Computed values

orthorhombic O5SrV2 [No. 59] by HISS -> largest spin moment on one atom 0.776 μB
orthorhombic CdMg3P3Rb [No. 25] by DFT (PBEsol) -> lowest optical phonon at the zone centre (negative if imaginary) 38.11 cm⁻¹, mean electronic relative permittivity 7.601, long-wavelength refractive index (mean over directions) 2.757
rhombohedral AlAs3Ga4N2 [No. 160], under uniaxial strain of +1% in the [1-100] direction by DFT (r2SCAN) -> volume 17.8 Å³/atom
trigonal Cd3HgSe2Te2 [No. 156] by DFT (r2SCAN) (remark: doubtful: the gap is so narrow that the bands may be crossed or inverted) -> computed smallest direct gap 0.141 eV
tetragonal Au2NiSn [No. 123] by DFT (PBEsol) -> energy of formation 0.03 eV/atom
triclinic As3Cl3S2Se [No. 1], P1 configuration, 33% heteroatomic pairs by HSE06+D3(BJ) -> computed band gap 0.37 eV
Zr3MoRu2Si3 [Amm2], -0.5% uniaxial strain along [001] by optB88-vdW -> computed band gap 0.00 eV
orthorhombic Hg2MgSe4Zn [No. 39] by MACE-MPA-0 (machine-learned potential) -> shear modulus (Hill average) 15.84 GPa, Young's modulus (Hill average) 42.38 GPa, highest zone-centre vibration of the computed cell 265.2 cm⁻¹, energy relative to the I-42m order -0.936 meV/atom, Poisson's ratio (Hill average) 0.338, longitudinal speed of sound in a polycrystal 3.289 km/s
Ga5AlN3As3 [P3m1] by DFT (r2SCAN) -> density 5.388 g/cm³, mean distance to the nearest neighbour 2.107 Å, lattice constant a 3.584 Å, lattice constant c 17.80 Å, mean distance from the N site to its 4 nearest neighbours 2.083 Å
Cr7Ge [Pm-3] by DFT (PBEsol) (remark: doubtful: two programs disagree under PBEsol) -> extinction coefficient at 589 nm 4.859
Ag2HfS2Se [C2/m] by DFT (r2SCAN) (remark: doubtful) -> hole mass (harmonic mean over directions) 0.609 m_e
triclinic C4H12I4N2 [No. 2], 3 GPa by PBEsol+D3(BJ) -> volume 11.7 Å³/atom; vs measured: C4H12I4N2 (P-1) at ambient pressure: volume 14.74 Å³/atom (295 K, diffraction)
pyrite-type MgSe2 [Pa-3] by PBEsol+SOC (remark: doubtful) -> hole mass (harmonic mean over directions) 0.729 m_e
tetragonal Ba2NbO6Ru [No. 139] by DFT (PBEsol) -> density of states within about 0.4 eV of the Fermi level 0.345 states/eV per atom, spin polarisation near the Fermi level -41.76 %, largest spin moment on one atom 0.583 μB
orthorhombic disilver trioxide [No. 43], biaxial ε∥ = -2%, (100) plane by GW (G0W0 from HSE06) -> computed smallest direct gap 2.050 eV
tetragonal Al2Co2Cu3 [No. 107] by SOGGA -> net moment 0.26 μB/atom
trigonal As2Ga3Sb [No. 164] by DFT (r2SCAN) -> density of states within about 0.2 eV of the Fermi level 0.373 states/eV per atom
orthorhombic Ni7Rh2 [No. 69] by AM05 (remark: doubtful: it includes the strain energy of another functional's geometry) -> energy of formation 0.04 eV/atom
monoclinic Ni3Rh4 [No. 8], 2.5 GPa by DFT (r2SCAN) -> density of states within about 0.2 eV of the Fermi level 1.192 states/eV per atom, spin polarisation near the Fermi level -18.39 %, largest spin moment on one atom 0.881 μB
cubic MoTa4Ti [No. 216] by hybrid DFT (HSE06) -> density of states within about 0.2 eV of the Fermi level 1.185 states/eV per atom
C3H12GaN [R3m], at 6 GPa by HSE06+D3 -> computed band gap 6.61 eV
tetragonal Al3Ir2Nb [No. 123] by DFT (PBEsol) -> density of states within about 0.2 eV of the Fermi level 0.234 states/eV per atom, shear modulus (Hill average) 111.5 GPa, Young's modulus (Hill average) 283.0 GPa, elastic constant C11 381.5 GPa, elastic constant C12 116.0 GPa, elastic constant C13 146.1 GPa
tetragonal MgRu2Ta [No. 123] by DFT (r2SCAN) -> reflectance at 589 nm 50.01 %, refractive index at 589 nm 4.403, extinction coefficient at 589 nm 2.458, refractive index at 193 nm 1.324, extinction coefficient at 193 nm 2.688
triclinic C10H10O4S2 [No. 2], 8 GPa by MGGAC -> computed smallest direct gap 3.426 eV